zinc silicate-V, biaxial ε∥ = +3%, (001) plane by HLE16 => calculated smallest valence-to-conduction band gap at the same k-point 3.828 eV; vs expt.: unstrained Zn2SiO4 (willemite, R-3): band gap 5.4 eV
In₂Al₅Sb₆As in R3m, biaxial ε∥ = -1.5%, (0001) plane by HSE => calculated smallest valence-to-conduction band gap at the same k-point 0.624 eV, strain energy 5.106 meV per atom, half-trace of the in-plane stress tensor (compression negative) -1.848 GPa
In₃GaTe₂Se₂ in R3m, biaxial ε∥ = -2.4%, (0001) plane by HSE06+D3 => calculated smallest valence-to-conduction band gap at the same k-point 0.884 eV, strain energy 8.818 meV per atom, half-trace of the in-plane stress tensor (compression negative) -1.938 GPa
Fr3CuAg2Bi2 in C2/m, on the lattice of Fr3CuAg2Sb2 by r²SCAN => calculated smallest valence-to-conduction band gap at the same k-point 1.484 eV
C₄H₈I₄Sn in P-42₁c, at a pressure of 6 GPa by DD-RSH-CAM => calculated smallest valence-to-conduction band gap at the same k-point 4.826 eV
BaBe₂ZnB₂O₆F₂ in P-3, at a pressure of 2 GPa by HSE => calculated smallest valence-to-conduction band gap at the same k-point 7.587 eV
Sn₃Cd₂S₅ in R3m by HSE => calculated smallest valence-to-conduction band gap at the same k-point 1.230 eV
Sc₂O₃ (scandium oxide) in C2/m, +3.6% shear, axes [001] and [010] by r²SCAN => calculated smallest valence-to-conduction band gap at the same k-point 4.469 eV; vs expt.: unstrained Sc2O3 (Ia-3): band gap 6.0 eV (approximate)
FrK2NbO4 in I-42m, +1.5% shear strain between [110] and [001] by HSE => calculated smallest valence-to-conduction band gap at the same k-point 5.072 eV, reciprocal of the direction-averaged inverse hole effective mass 2.794 m0, strain energy 0.197 meV per atom, σ_shear 0.203 GPa
YGaCO in P6₃mc by r²SCAN => calculated smallest valence-to-conduction band gap at the same k-point 2.912 eV
ZnPtF₆ in P-31c by DFT-LDA => calculated smallest valence-to-conduction band gap at the same k-point 1.955 eV
Nb₂O₅ (niobium pentoxide) in C2/m, +2.25% shear, axes [100] and [010] by DD-r2SCANH => calculated smallest valence-to-conduction band gap at the same k-point 5.253 eV; vs expt.: unstrained Nb2O5 (orthorhombic T-phase, Pbam): band gap 3.42 eV (powder, UV-vis spectroscopy)